Relaxed structures from a DFT study of Mo on Zn's site in ZnTe (F-43m)

They can include metastable forms and reference structures, such as a clean host or a free molecule. Learned potentials proposed many of the starting structures, and made any amorphous part.

A periodic cell (27 Te and 27 Zn atoms), relaxed in DD-RSH-CAM:
54
Lattice="9.1221 0 -9.1221 0 9.1221 -9.1221 9.1221 9.1221 0" pbc="T T T"
Te 13.663 13.67 -16.758
Te 10.632 10.634 -16.739
Te 16.721 16.705 -16.735
Te 10.64 7.587 -13.686
Te 7.591 10.622 -13.706
Te 13.669 10.644 -13.705
Te 10.614 13.671 -13.708
Te 16.705 13.673 -13.705
Te 13.651 16.701 -13.718
Zn 9.109 9.117 -12.177
Zn 15.189 9.133 -12.183
Zn 6.089 12.143 -12.162
Zn 12.141 12.162 -12.185
Zn 15.178 15.202 -12.192
Te 10.63 4.548 -10.659
Te 7.576 7.591 -10.669
Te 13.682 7.598 -10.652
Te 4.546 10.622 -10.659
Te 10.628 10.632 -10.658
Te 16.714 10.63 -10.656
Te 13.665 13.673 -10.665
Te 7.602 13.667 -10.645
Te 10.639 16.705 -10.648
Zn 9.092 6.071 -9.151
Zn 3.044 6.075 -9.121
Zn 6.069 9.119 -9.132
Zn 12.155 9.122 -9.136
Zn 9.133 12.164 -9.116
Zn 15.189 12.159 -9.142
Te 7.592 4.543 -7.616
Te 4.563 7.585 -7.604
Te 10.61 7.594 -7.638
Te 7.592 10.634 -7.618
Te 13.672 10.633 -7.614
Te 10.65 13.673 -7.596
Zn 3.055 3.042 -6.071
Zn 9.113 3.031 -6.095
Zn 6.092 6.073 -6.082
Zn 12.125 6.066 -6.128
Zn 3.031 9.115 -6.096
Zn 9.115 9.124 -6.092
Zn 15.188 9.106 -6.102
Zn 6.065 12.166 -6.111
Zn 9.124 15.2 -6.084
Te 4.571 4.553 -4.556
Te 7.598 7.598 -4.566
Te 10.635 10.635 -4.574
Zn 12.149 9.106 -3.06
Zn 9.105 12.162 -3.058
Zn 3.044 6.076 -3.039
Zn 9.114 6.077 -3.045
Zn 3.024 3.028 -0.025
Zn 6.081 6.078 -0.016
Zn 9.115 9.116 -0.012

A periodic cell (1 Mo, 27 Te and 26 Zn atoms, net moment 4 μB), relaxed in DD-RSH-CAM:
54
Lattice="9.1221 0 -9.1221 0 9.1221 -9.1221 9.1221 9.1221 0" pbc="T T T"
Zn 12.186 12.187 -18.236
Te 13.69 13.676 -16.699
Te 16.732 16.58 -16.673
Te 10.731 10.708 -16.636
Zn 6.11 9.101 -15.201
Zn 12.186 9.115 -15.167
Zn 9.13 12.188 -15.169
Zn 12.17 15.203 -15.191
Te 10.656 7.593 -13.657
Te 7.614 10.626 -13.677
Te 13.69 10.638 -13.668
Te 10.663 13.681 -13.658
Te 16.712 13.675 -13.668
Te 13.683 16.725 -13.661
Zn 6.082 12.152 -12.161
Zn 6.086 6.079 -12.14
Zn 9.13 9.12 -12.143
Zn 12.177 12.156 -12.145
Te 16.693 10.701 -10.746
Te 10.654 4.556 -10.633
Te 7.607 7.591 -10.625
Te 13.702 7.597 -10.629
Te 4.561 10.632 -10.63
Te 10.65 10.633 -10.626
Te 7.6 13.657 -10.641
Te 13.681 13.681 -10.628
Te 10.614 16.673 -10.644
Mo 9.088 0.025 -9.072
Zn 6.1 3.041 -9.135
Zn 3.042 6.079 -9.111
Zn 9.132 6.076 -9.11
Zn 6.086 9.12 -9.109
Zn 12.174 9.117 -9.111
Zn 9.129 12.159 -9.111
Zn 6.067 15.171 -9.126
Te 7.612 4.54 -7.6
Te 4.558 7.593 -7.596
Te 10.651 7.59 -7.591
Te 7.607 10.632 -7.593
Te 13.722 10.617 -7.609
Te 10.659 13.662 -7.592
Zn 3.075 3.032 -6.094
Zn 6.081 6.068 -6.096
Zn 9.129 9.118 -6.074
Zn 6.087 12.153 -6.069
Zn 0.044 6.031 -6.017
Te 4.568 4.552 -4.556
Te 7.598 7.583 -4.575
Te 10.657 10.639 -4.573
Zn 0.033 3.076 -3.069
Zn 9.097 6.055 -3.061
Zn 6.08 9.109 -3.056
Zn 3.027 0.012 -3.023
Zn 3.058 6.08 -3.022
